Calculated properties

hexagonal SrIn₂As₂ [No. 194] by Boltzmann equation in r2SCAN+rVV10 (remark: without scattering by electrons) → max/min LTC anisotropy at 300 K (DFT-r2SCAN + BTE) 1.36, κ_lat along the lowest-conductivity axis (T = 300 K, BTE, r²SCAN) 4.38 W m-1 K-1, direction-averaged lattice thermal conductivity κL at 300 K from dispersion-corrected r2SCAN 5.4 W m-1 K-1
monoclinic Cu₂SiSe₃ [No. 9] by Boltzmann equation in r2SCAN+rVV10 → max/min LTC anisotropy at 300 K (DFT-r2SCAN + BTE) 1.10, κ_lat along the lowest-conductivity axis (T = 300 K, BTE, r²SCAN) 3.80 W m-1 K-1, mean phonon Γ/ω at 300 K (r2SCAN BTE) 3.28 %, BTE-calculated mean phonon thermal conductivity κph at 300 K using the r²SCAN functional 3.99 W m-1 K-1
rhombohedral HgInAsSe [No. 160] by Boltzmann equation in r2SCAN+rVV10 (remark: without scattering by electrons) → max/min LTC anisotropy at 300 K (DFT-r2SCAN + BTE) 1.78, κ_lat along the lowest-conductivity axis (T = 300 K, BTE, r²SCAN) 0.98 W m-1 K-1, BTE-calculated mean phonon thermal conductivity κph at 300 K using the r²SCAN functional 1.49 W m-1 K-1
rhombohedral SrCu₃Se₃ [No. 148] by Boltzmann equation in r2SCAN+rVV10 (remark: without scattering by electrons; metallic, and in good metals electrons carry most of the heat; the lattice part leaves out scattering by electrons, so may be too high) → max/min LTC anisotropy at 300 K (DFT-r2SCAN + BTE) 1.22, κ_lat along the lowest-conductivity axis (T = 300 K, BTE, r²SCAN) 1.03 W m-1 K-1, BTE-calculated mean phonon thermal conductivity κph at 300 K using the r²SCAN functional 1.18 W m-1 K-1
YIr2O6 [P-31m] by Boltzmann equation in r2SCAN (remark: without scattering by spins) → max/min LTC anisotropy at 300 K (DFT-r2SCAN + BTE) 1.59, κ_lat along the lowest-conductivity axis (T = 300 K, BTE, r²SCAN) 7.09 W m-1 K-1, κl,avg at T = 300 K (r²SCAN) 9.89 W m-1 K-1
trigonal Mg₄CdTe₅ [No. 156] by Boltzmann equation in r2SCAN+rVV10 → max/min LTC anisotropy at 300 K (DFT-r2SCAN + BTE) 1.68, κ_lat along the lowest-conductivity axis (T = 300 K, BTE, r²SCAN) 3.95 W m-1 K-1, mean phonon Γ/ω at 300 K (r2SCAN BTE) 1.20 %, direction-averaged lattice thermal conductivity κL at 300 K from dispersion-corrected r2SCAN 5.74 W m-1 K-1
rhombohedral bismuth iron oxide by Boltzmann equation in r2SCAN (remark: without scattering by spins) → max/min LTC anisotropy at 300 K (DFT-r2SCAN + BTE) 1.04, κ_lat along the lowest-conductivity axis (T = 300 K, BTE, r²SCAN) 3.40 W m-1 K-1, κl,avg at T = 300 K (r²SCAN) 3.5 W m-1 K-1 [experimental value: thermal conductivity = 2.17 W/(m K) (295 K, optothermal Raman thermometry)]
monoclinic GaAl₂P₃ [No. 9] by Boltzmann equation in r2SCAN → max/min LTC anisotropy at 300 K (DFT-r2SCAN + BTE) 1.13, κ_lat along the lowest-conductivity axis (T = 300 K, BTE, r²SCAN) 35.41 W m-1 K-1, mean phonon Γ/ω at 300 K (r2SCAN BTE) 0.40 %, κl,avg at T = 300 K (r²SCAN) 37.9 W m-1 K-1
cubic Hg₃CdTe₄ [No. 215] by Boltzmann equation in r2SCAN (remark: without scattering by electrons) → max/min LTC anisotropy at 300 K (DFT-r2SCAN + BTE) 1.00, κ_lat along the lowest-conductivity axis (T = 300 K, BTE, r²SCAN) 0.76 W m-1 K-1, κl,avg at T = 300 K (r²SCAN) 0.80 W m-1 K-1
trigonal MgZn₄Te₅ [No. 156] by Boltzmann equation in r2SCAN+rVV10 → max/min LTC anisotropy at 300 K (DFT-r2SCAN + BTE) 1.65, κ_lat along the lowest-conductivity axis (T = 300 K, BTE, r²SCAN) 7.53 W m-1 K-1, r2SCAN+vdW average phonon linewidth-to-frequency ratio at 300 K 1.0 %, BTE-calculated mean phonon thermal conductivity κph at 300 K using the r²SCAN functional 10.79 W m-1 K-1
tetragonal In₄SnSb₂Se [No. 121] by Boltzmann equation in r2SCAN+rVV10 (remark: without scattering by electrons) → max/min LTC anisotropy at 300 K (DFT-r2SCAN + BTE) 1.16, κ_lat along the lowest-conductivity axis (T = 300 K, BTE, r²SCAN) 5.17 W m-1 K-1, BTE-calculated mean phonon thermal conductivity κph at 300 K using the r²SCAN functional 5.74 W m-1 K-1
orthorhombic nickel(II) selenate [No. 63] by Boltzmann equation in r2SCAN (remark: without scattering by spins) → max/min LTC anisotropy at 300 K (DFT-r2SCAN + BTE) 1.41, κ_lat along the lowest-conductivity axis (T = 300 K, BTE, r²SCAN) 9.69 W m-1 K-1, κl,avg at T = 300 K (r²SCAN) 11.26 W m-1 K-1